{"compound": "ZrSi2C3", "space_group": "Imm2", "system": "+3% uniaxial strain along [010]", "method": "PET-OMAD-S (machine-learned potential)", "remark": "without LO-TO splitting", "top zone-centre optical mode [cm^-1]": 766}
{"compound": "HfO4Zr", "space_group": "Pc", "method": "vdW-DF", "calculated E_gap [eV]": 3.85}
{"compound": "Hf3Si2", "space_group": "P4/mbm", "system": "-1% biaxial strain in the (001) plane", "method": "HSE06 hybrid DFT", "density of electronic states g(E) within roughly 0.2 eV on either side of the Fermi level [states/eV per atom]": 0.461, "strain-induced change in total energy [meV/atom]": 3.710, "average in-plane stress (σxx + σyy)/2 (tensile > 0) [GPa]": -3.384}
{"compound": "C2Hf", "space_group": "P6/mmm", "method": "HISS", "calculated E_gap [eV]": 0.00}
{"compound": "AgS", "space_group": "C2/m", "method": "r2SCAN-L", "calculated E_gap [eV]": 0.00}
{"compound": "delafossite AlCuO2", "space_group": "R-3m", "system": "uniaxial [0001] strain of -2%", "method": "AM05", "V/N [Å³/atom]": 9.9, "observed": "unstrained AlCuO2 (R-3m): volume = 10.04 Å³/atom (diffraction)"}
{"compound": "GeMn5", "space_group": "Cmmm", "method": "DFT (PBEsol)", "remark": "doubtful", "bulk elastic modulus [GPa]": 210}
{"compound": "Cl6HOs", "space_group": "C2/m", "system": "at a pressure of 2 GPa", "method": "rVV10", "V/N [Å³/atom]": 20.5}
{"compound": "Cr3V", "space_group": "Fm-3m", "method": "r2SCAN meta-GGA", "remark": "without LO-TO splitting", "top zone-centre optical mode [cm^-1]": 339}
{"compound": "C2Hf3Si2V", "space_group": "P3m1", "method": "PET-OMat-S (machine-learned potential)", "heat of formation [eV/atom]": -0.71}
{"compound": "W7Ir", "space_group": "C2/m", "method": "r2SCAN meta-GGA", "density of electronic states g(E) within roughly 0.2 eV on either side of the Fermi level [states/eV per atom]": 0.682}
{"compound": "Ga4HgLa2Pd2Zn", "space_group": "C222", "method": "r2SCAN meta-GGA", "crystallographic density Dx [g/cc]": 8.487, "mean nearest-neighbor separation [Å]": 2.697, "cell length a [Å]": 6.283, "b lattice parameter [Å]": 10.34, "lattice parameter c [Å]": 6.240, "average nearest-neighbor distance around Zn (CN = 4) [Å]": 2.502}
{"compound": "IrSiSr", "space_group": "P4/nmm", "method": "DFT (PBEsol)", "remark": "without LO-TO splitting", "top zone-centre optical mode [cm^-1]": 377}
{"compound": "MgIn4GaO8", "space_group": "R3m", "method": "r2SCAN meta-GGA", "density of electronic states g(E) within roughly 0.4 eV on either side of the Fermi level [states/eV per atom]": 0.089, "maximum zone-centre vibrational frequency of the computational cell [cm^-1]": 569.2, "ΔH_mix relative to MgGa5O8 (F-43m) and MgIn5O8 (F-43m) [meV/atom]": 14.33}
{"compound": "Fr2Rb6Te3Se", "space_group": "Fmm2", "method": "r2SCAN meta-GGA", "crystallographic density Dx [g/cc]": 3.728, "mean nearest-neighbor separation [Å]": 3.633, "cell length a [Å]": 12.14, "b lattice parameter [Å]": 12.15, "lattice parameter c [Å]": 17.16, "average nearest-neighbor distance around Te (CN = 8) [Å]": 3.753}
{"compound": "AlAsHNa", "space_group": "P63mc", "system": "uniaxial [11-20] strain of -1%", "method": "DFT (PBEsol)", "εs": 11.0}